Simulation summary

Formula; Symmetry; System; Functional; Remark; Atomic volume [Å³ per atom]; experiment
ScInN2; Cm; -; PET-MAD-S 1.6+D3(BJ) (machine-learned potential); -; 11.8; -
4H-silicon carbide; -; -1% biaxial strain parallel to (0001); DFT (PBEsol); -; 10.2; unstrained SiC (R3m): volume 10.33 Å³/atom (diffraction)
AgCu3O2; R-3m; -; SevenNet-0 (machine-learned potential); -; 14.0; -
LaIr3; R-3m; pressurized to 8 GPa; DFT (r2SCAN); -; 17.9; -
Ca2TiVO6; P4/mmm; -; DFT (LDA); -; 10.7; -
α-cristobalite-like carbon dioxide; -; -; DFT (r2SCAN); -; 7.5; CO2 (Pa-3): volume 14.82 Å³/atom (150 K, diffraction)
AuInO3; C2/c; -3% biaxial strain parallel to (010); PET-MAD-S 1.6 (machine-learned potential); -; 12.8; -
ordered BaZr0.5Ti0.5O3; Pmm2; -; MACE-MPA-0 (machine-learned potential); -; 14.5; -
BaMnSb2; I4/mmm; pressurized to 1.5 GPa; PET-OMat-S (machine-learned potential); -; 29.2; BaMnSb2 (I4/mmm) at ambient pressure: volume 31.22 Å³/atom (diffraction)
ZnSn3O4; P4mm; -; rev-vdW-DF2; -; 17.7; -
Nb2CN; Pmmm; uniaxially strained by +0.75% along [010]; DFT (PBE); -; 11.1; -
Ru7B3; P6_3mc; +2% biaxial strain parallel to (10-10); DFT (PBEsol); -; 11.4; unstrained Ru7B3 (P63mc): volume 11.37 Å³/atom (diffraction)
Ba3Zr2Te7; I4/mmm; -; DFT (PBEsol); -; 36.0; -
MgGeSi2O6; R3; -; MACE-MPA-0 (machine-learned potential); doubtful: it relaxed to a cell whose proportions differ from the given one's by over 8%; 12.0; -
Hf2ZrNbN4; Pmm2; -; DFT (PBE); -; 11.6; -
ordered CuIn0.5Ga0.5O2; P-3m1; pressurized to 3 GPa; DFT (PBEsol); -; 12.0; -
Na2Te; Fm-3m; +2.4% uniaxial strain along [111]; SCAN; doubtful: the cell may not be fully relaxed; 32.0; unstrained Na2Te (Fm-3m): volume 32.42 Å³/atom (diffraction)
ordered W0.5Mo0.5; Cmmm; +2% biaxial strain parallel to (100); DFT (PBEsol); -; 16.0; -
KNbO3; Pm-3m; +1% biaxial strain in the (001) plane; CHGNet 0.3.0 (machine-learned potential); -; 13.6; unstrained KNbO3 (P4mm): volume 12.98 Å³/atom (diffraction)
cubic ScPb2TaO6; -; -; SevenNet-l3i5 (machine-learned potential); -; 13.8; -
LiCrS2; P-3m1; -; PET-OMat-S (machine-learned potential); not the ground state; 15.9; volume 15.57 Å³/atom (diffraction)
MnHfF6; Fm-3m; -; SevenNet-l3i5 (machine-learned potential); -; 17.7; -
CuAu-I ordered In0.5Ga0.5As; P-4m2; -; MACE-MPA-0 (machine-learned potential); -; 26.8; -
MnCoSb4; P2/m; uniaxially strained by -1% along [100]; DFT (PBEsol); -; 20.2; -